Simulation summary

## rock-salt LaSe (Fm-3m, no. 225)
rVV10 results
heat of formation: -1.97 eV atom⁻¹
expt.: formation enthalpy = -398.5 kJ/mol (298.15 K, derived from measured atomisation enthalpy, Knudsen effusion mass spectrometry)

## EuSe2 (I4/mcm, no. 140)
rev-vdW-DF2 results
average volume per atom: 25.3 Å^3/atom

## Ba6SbB3S12 (P21/c, no. 14)
r2SCAN, corrected for spin-orbit coupling results
heat of formation: -1.64 eV atom⁻¹

## UO2 (Fm-3m, no. 225)
r2SCAN+D3 results
shear modulus (isotropic average): 88.7 GPa
E_iso: 232 GPa
orientation-averaged Poisson's ratio: 0.309
c11: 376 GPa
c12: 117 GPa
c13: 117 GPa
expt.: shear modulus = 83 GPa (uraninite, 298 K), Young's modulus = 181.43 GPa (293 K), Poisson's ratio = 0.321 (fluorite, ceramic, 300 K, corrected to full density, sound speeds), C11 = 389.3 GPa (experiment of Fritz), C12 = 121 GPa (cubic, single crystal, 298 K)

## K3Ta2AsS11 (Cc)
PBEsol results
lattice constant a: 14.277 Å
b-axis length: 12.515 Å
lattice parameter c: 9.361 Å
interaxial angle β: 99.46 degrees

## V2AlC MAX phase
optB86b-vdW results
bulk elastic modulus: 178 GPa
expt.: bulk modulus = 201 GPa (powder, synchrotron X-ray diffraction in diamond-anvil cell)

## ZrTe3O8 (Ia-3, no. 206)
PBEsol results
electronic dielectric constant: 4.94

## ScAu (Pm-3m, no. 221)
vdW-DF-cx results
heat of formation: -0.84 eV atom⁻¹
expt.: formation enthalpy = -152 kJ/mol, or -0.789 eV/atom

## Ni (Fm-3m)
r2SCAN+rVV10 results
spin magnetic moment of Ni: 0.81 Bohr magnetons
expt.: ordered moment = 0.6 μB (fcc, for Ni, 0 K, neutron diffraction)

## NaCl-type YbTe
optB86b-vdW results
remark: the same as its TO mode, since it is a metal in this method
longitudinal optical phonon frequency at the Γ point: 121 cm-1
expt.: zone-centre LO phonon = 145 cm⁻¹ (IR)

## TbPO4 (I41/amd)
LAK results
heat of formation: -3.32 eV atom⁻¹
expt.: formation enthalpy = -1969 kJ/mol (powder, 298.15 K, oxide-melt solution calorimetry)

## AlB2-type CrB2 (P6/mmm)
optB86b-vdW results
average volume per atom: 7.6 Å^3/atom
expt.: volume = 7.82 Å³/atom (diffraction)

## KI (Fm-3m, no. 225)
RPBE results
longitudinal velocity of sound: 2.34 km s⁻¹
transverse sound velocity vt: 1.34 km s⁻¹
Debye temperature TD: 118 K
expt.: longitudinal speed of sound = 2.623 km/s, transverse speed of sound = 1.387 km/s (rock salt, single crystal, 298 K, Hill average of single-crystal constants, ultrasonic pulse), Debye temperature = 131 K (NaCl structure, 298 K, from elastic constants)

## 3R-AgGaO2
RPBE results
c33: 342 GPa
c44: 16.6 GPa
c66: 62.6 GPa

## half-Heusler TiPtSn
B3LYP results
average volume per atom: 20.3 Å^3/atom
expt.: volume = 19.48 Å³/atom (diffraction)

## YFe3 (R-3m, no. 166)
r2SCAN+D4 results
spin magnetic moment of Y: 0.53 Bohr magnetons
spin magnetic moment of Fe: 2.68 Bohr magnetons
expt.: ordered moment = 1.77 μB (polycrystal, for Fe, 2 K, mean over Fe sites)

## RbPSe6 (Pca21)
PBEsol results
lattice constant a: 11.870 Å
b-axis length: 6.769 Å
lattice parameter c: 11.206 Å
expt.: a = 11.776, b = 6.858, c = 11.46 Å (293 K, diffraction, on the paper's own axes)

## antifluorite Na2S (Fm-3m, no. 225)
revPBE results
bulk elastic modulus: 25 GPa
expt.: bulk modulus = 49.4 GPa (antifluorite, isothermal, literature value used as model input)

## Bi2Ge3O9 (P63/m)
r2SCAN results
heat of formation: -1.65 eV atom⁻¹

## CaCuP2O7 (P21/c, no. 14)
B3LYP results
remark: in its own antiferromagnetic order
net spin moment: 0.00 μB/atom

## CeVO4 (I41/amd)
PBE0 results
shear modulus (isotropic average): 39.9 GPa
E_iso: 107 GPa
orientation-averaged Poisson's ratio: 0.348
c11: 201 GPa
c12: 37.0 GPa
c13: 78.9 GPa

## BaHgS2 (Pmc21, no. 26)
LAK results
computed bandgap: 1.67 eV

## cerussite (PbCO3)
r2SCAN results
lattice constant a: 6.095 Å
b-axis length: 5.189 Å
lattice parameter c: 8.529 Å
expt.: a = 5.182, b = 8.495, c = 6.144 Å (aragonite type, single crystal, 300 K, Pmcn setting, single-crystal XRD, on the paper's own axes)

## wurtzite CdS (P63mc, no. 186)
optB86b-vdW results
lattice constant a: 4.156 Å
lattice parameter c: 6.769 Å
expt.: a = 5.83 Å